Calculated properties

Formula	Space group	System	experimental value	Theory	Calculated E_gap [eV]
In3Cu5O4	Cm	P = 3 GPa	-	r2SCAN	0.00
Cs2LiLaF6	Fm-3m	-	-	PBEsol	6.78
Ba2ZrTiO6	Fm-3m	P = 6 GPa	Ba2ZrTiO6 (alloy, Pm-3m) at ambient pressure: band gap = 3.3 eV (diffuse reflectance)	B3LYP	4.26
HfZrS3O	Immm	Imm2-type order, 57% pairs of dissimilar atoms	-	PW91	0.50
CuAuSn6Bi2	C2	-	-	PBEsol	0.00
Cs2PdF6	Fm-3m	uniaxial strain ∥ [111]: -1%	-	PBEsol	2.25
NaLiI6O16	P-4	P = 2.5 GPa	-	HSE06+D3(BJ)	4.10
Ga2AlAs3	P3m1	uniaxially strained by +2% along [11-20], zero transverse strain	-	LAK	1.40